Simulation summary

GaAl3O6 in R-3, -1% biaxial strain in the (0001) plane
functional: DFT (LDA)
strain energy per atom: 3.086 meV/atom
average in-plane stress (tensile positive): -5.592 GPa

Sr2OCl2 in Cmmm
functional: DFT-r2SCAN
mass per unit volume: 3.619 g/cm3
mean nearest-neighbor separation: 2.706 angstrom
lattice parameter along the a axis: 5.064 angstrom
lattice constant b: 13.68 angstrom
cell parameter along the c axis: 3.473 angstrom
Sr-site bond length averaged over the 2 nearest neighbours: 2.412 angstrom

GaInN2 in P-4m2, at 1.5 GPa
functional: DFT-PBEsol
mean atomic volume: 13.2 Å³/atom

zinc-blende cadmium telluride in F-43m
functional: DFT-PBEsol
mean atomic volume: 34.2 Å³/atom
experimental value: volume = 34.01 Å³/atom (diffraction)